Computed values

## alpha-V$_{2}$O$_{5}$, +3% biaxial strain in the (100) plane, other dimensions held
r2SCANh results
calculated VBM–CBM gap: 3.16 eV
experiment: unstrained V2O5 (Pmmn): band gap = 2.23 eV

## rhombohedral Zn$_{3}$GaAlS$_{6}$ [R3m, No. 160]
HISS results
calculated VBM–CBM gap: 0.81 eV

## tetragonal AgCu$_{2}$AsTe$_{4}$ [I$\bar{4}$2m, No. 121], +0.8% biaxial strain in the (001) plane
optB88-vdW results
calculated VBM–CBM gap: 0.00 eV

## monoclinic TiWGe$_{2}$Si$_{2}$ [C2, No. 5]
HSEsol results
calculated VBM–CBM gap: 0.00 eV

## tetragonal La$_{2}$GeMoO$_{8}$ [I$\bar{4}$, No. 82]
HSE06 results
calculated VBM–CBM gap: 3.92 eV

## hexagonal V$_{4}$N$_{2}$PAs [P$\bar{6}$m2, No. 187]
r2SCAN results
calculated VBM–CBM gap: 0.00 eV

## RbK2ReO4 [I-4], biaxial ε_∥ = -0.8%, (001) plane
PBEsol results
calculated VBM–CBM gap: 2.01 eV

## orthorhombic La$_{2}$Ni$_{2}$Zn [Immm, No. 71]
BLYP results
calculated VBM–CBM gap: 0.00 eV

## orthorhombic Ca$_{2}$MgSbBi [Cmc2$_{1}$, No. 36]
r2SCAN+D4 results
calculated VBM–CBM gap: 0.61 eV

## MoCo2 [Cmcm]
r2SCAN+rVV10 results
calculated VBM–CBM gap: 0.00 eV

## triclinic ZnScGaSeS$_{2}$Te [P1, No. 1]
PBEsol results
calculated VBM–CBM gap: 1.75 eV

## orthorhombic FeAl [Imma, No. 74], at 4 GPa
r2SCAN+SOC results
calculated VBM–CBM gap: 0.00 eV
experiment: FeAl (Pm-3m) at ambient pressure: band gap = 0 eV (metallic, no gap)

## rhombohedral GaSb [R$\bar{3}$m, No. 166]
WC results
calculated VBM–CBM gap: 0.00 eV
experiment: GaSb (zincblende, F-43m): band gap = 0.81 eV (4 K)

## trigonal ZrTiN$_{2}$ [P$\bar{3}$m1, No. 164]
r2SCAN+D3(BJ) results
calculated VBM–CBM gap: 0.00 eV

## hexagonal K$_{2}$HfH$_{6}$ [P$\bar{6}$2m, No. 189], +1.5% biaxial strain in the (0001) plane
N12-SX results
calculated VBM–CBM gap: 5.01 eV

## monoclinic Li$_{2}$AlGaI$_{8}$ [C2, No. 5]
r2SCAN results
calculated VBM–CBM gap: 3.15 eV

## trigonal Zr$_{3}$C$_{2}$ [P$\bar{3}$m1, No. 164], +0.75% biaxial strain in the (11-20) plane
r2SCAN results
calculated VBM–CBM gap: 0.00 eV

## monoclinic KLa$_{2}$NbO$_{6}$ [C2/m, No. 12], -1% biaxial strain in the (001) plane
HSE06 results
calculated VBM–CBM gap: 5.29 eV

## orthorhombic Ti$_{3}$Nb$_{3}$Si$_{4}$ [Amm2, No. 38]
GAM results
calculated VBM–CBM gap: 0.00 eV

## Hf3S2Se3Te [Cm], on the lattice of Mo3S2Se3Te
HSE06+D3(BJ) results
calculated VBM–CBM gap: 0.00 eV

## tetragonal ScGaAlN$_{3}$ [I4mm, No. 107], at 4 GPa
WC results
calculated VBM–CBM gap: 0.69 eV

## cubic BaSrGa$_{4}$ [F$\bar{4}$3m, No. 216]
HSE06 results
calculated VBM–CBM gap: 0.00 eV

## orthorhombic In$_{2}$Au$_{4}$AsBi [Fmmm, No. 69], on the lattice of In2Au4SbBi
HSE06 results
remark: doubtful: it relaxed to a cell whose proportions differ from the given one's by over 8%
calculated VBM–CBM gap: 0.00 eV

## tetragonal perovskite PbTiO$_{3}$, +4.5% biaxial strain in the (110) plane, other dimensions held
r2SCANh results
calculated VBM–CBM gap: 2.95 eV

## tetragonal BaSrCuO$_{2}$Se [I4/mmm, No. 139], +1.5% biaxial strain in the (001) plane
PBEsol results
calculated VBM–CBM gap: 0.00 eV

## hexagonal CaAl [P6$_{3}$/mmc, No. 194]
PBEsol results
calculated VBM–CBM gap: 0.00 eV

## cubic NaLiSe [F$\bar{4}$3m, No. 216]
HSE06 results
calculated VBM–CBM gap: 3.52 eV

## hexagonal NaAlAsH [P6$_{3}$mc, No. 186], at 3 GPa
HSE06 results
calculated VBM–CBM gap: 2.82 eV

## orthorhombic Ra$_{3}$SrO$_{4}$ [Cmmm, No. 65]
HSE06 results
calculated VBM–CBM gap: 3.08 eV

## orthorhombic W$_{2}$Cu [Fmmm, No. 69]
r2SCAN results
calculated VBM–CBM gap: 0.00 eV

## orthorhombic Mg$_{3}$ZnO$_{4}$ [Pmmm, No. 47], -3% uniaxial strain along [010]
DD-RSH-CAM results
calculated VBM–CBM gap: 6.73 eV

## tetragonal Sr$_{2}$ZnO$_{2}$ClBr [I4mm, No. 107]
WC results
calculated VBM–CBM gap: 1.58 eV